{"formula": "Ti3IrSi4", "sg": "Pm", "case": "-2.25% uniaxial strain along [100]", "xc": "LDA", "volume [Å3/atom]": 13.7}
{"formula": "SnGeO4", "sg": "Cmmm", "case": "+1.5% uniaxial strain along [010]", "xc": "PBE", "volume [Å3/atom]": 11.3}
{"formula": "CuNiHf2", "sg": "Amm2", "case": "+1.6% biaxial strain in the (010) plane", "xc": "PBEsol", "volume [Å3/atom]": 16.3}
{"formula": "C15 W2Zr", "case": "-2.4% biaxial strain in the (001) plane", "expt.": "unstrained W2Zr (Fd-3m): volume 18.36 Å³/atom (diffraction)", "xc": "PBE", "volume [Å3/atom]": 18.3}
{"formula": "Sn2NiCu2Ag3", "sg": "Pmm2", "xc": "LDA", "volume [Å3/atom]": 15.5}
{"formula": "CuAg2Co", "sg": "R3m", "xc": "EAM (force field)", "volume [Å3/atom]": 14.6}
{"formula": "Ni3CoGe4", "sg": "Pm", "xc": "PET-OMat-S (machine-learned potential)", "volume [Å3/atom]": 13.5}
{"formula": "AgCuPd2", "sg": "C2/m", "xc": "PBE", "volume [Å3/atom]": 15.1}
{"formula": "NiPtCoRu", "sg": "Pmmm", "xc": "PET-OMat-S (machine-learned potential)", "volume [Å3/atom]": 12.9}
{"formula": "NiPtRu2Ge4", "sg": "Pm", "xc": "PBEsol", "volume [Å3/atom]": 14.6}
{"formula": "Ge7Si3", "sg": "R3m", "case": "+1.5% biaxial strain in the (0001) plane", "xc": "PBEsol", "volume [Å3/atom]": 22.6}
{"formula": "Ti4CuLiS8", "sg": "F-43m", "case": "-2% uniaxial strain along [111]", "xc": "GFN1-xTB (tight binding)", "volume [Å3/atom]": 17.2}
{"formula": "Cd2AgCCl", "sg": "P4/mmm", "xc": "PBEsol+D3(BJ)", "volume [Å3/atom]": 17.1}
{"formula": "cuprite (red copper oxide)", "expt.": "volume 12.96 Å³/atom (diffraction)", "xc": "PET-OMAD-S+D3(BJ) (machine-learned potential)", "volume [Å3/atom]": 12.2}
{"formula": "NbSTe", "sg": "P3m1", "case": "P3m1 order with 20% unlike pairs", "xc": "PBE+D3(BJ)", "volume [Å3/atom]": 21.6}
{"formula": "Pb4SeTe3", "sg": "P3m1", "xc": "SCAN", "volume [Å3/atom]": 41.1}